Calculated properties

crystal	symmetry	system	lab value	method	remark	result
oxygen-doped CuI with a dopant concentration of 10^15.5 cm⁻³, grown at 350 °C with anion share 0.4 and a hydrogen partial pressure of 10^0 bar	-	-	-	VASP (PBEsol with hybrid band edges)	hydrogen from H2 or its compound with the anion, whichever gives it the lower chemical potential	base-10 logarithm of the hole concentration per cm³ 18.59; acceptor level above the valence band maximum 0.391 eV; log₁₀ of the solute saturation concentration in cm⁻³ 18.65; thermodynamic supersaturation -0.426 eV
danburite (CaSi2B2O8)	-	-	-	an optimally tuned hybrid (PBE-based)	-	calculated optimally tuned hybrid-functional separation between the lowest direct gap and the fundamental gap 0.00 eV; optimally tuned short-range exact-exchange fraction 37.0 %; position variance ⟨r²⟩ − ⟨r⟩² of the tuning Wannier function 0.81 Å²
BaSr2Pt3	P-62m	-	-	r²SCAN+rVV10	-	volume per atom 28.0 Å3/atom
rock salt AgO	-	-	AgO (C2/c): volume 13.33 Å³/atom (diffraction)	r2SCAN	-	volume per atom 12.3 Å3/atom
ScNiSi3	Cmmm, orthorhombic	(111) surface, NM calculation	-	r2SCAN	-	surface energy per unit area 1.57 J/m^2
ZrPt	Pmma, orthorhombic	(001) surface	-	r²SCAN+rVV10	-	surface energy per unit area 1.96 J/m^2
Li–O center in Al6Ga30N36	-	-	-	HSE06 momentum matrix elements and transition energies	-	radiative capture coefficient C_n 0.273 10⁻¹³ cm³/s
ErThAl4	P6/mmm, hexagonal	-	-	r2SCAN	-	volume per atom 21.5 Å3/atom
4H-SiC co-doped with Al (10^17.5 cm⁻³) and Sn (10^17.2 cm⁻³) and grown at 1700 °C with an anion share of 1	-	-	-	HSE06 defect energies in mass action	-	base-10 logarithm of the hole concentration per cm³ 16.71; log₁₀ of the solute saturation concentration in cm⁻³ 19.64; thermodynamic supersaturation 0.308 eV
KHgF3	R3m, rhombohedral	-	-	r2SCAN	-	magnetization M 0.00 Bohr magnetons per atom
ThAsS	P4/nmm, tetragonal	-	-	r²SCAN+rVV10	-	crystal density 8.41 g/cc; formation energy with respect to competing phases 19 meV/atom; energy of cohesion 5.95 eV per atom; D(E_F) 0.33 per eV per atom
AlB2-type ZrB2	-	(10-12) surface	-	PBE	-	surface energy per unit area 3.38 J/m^2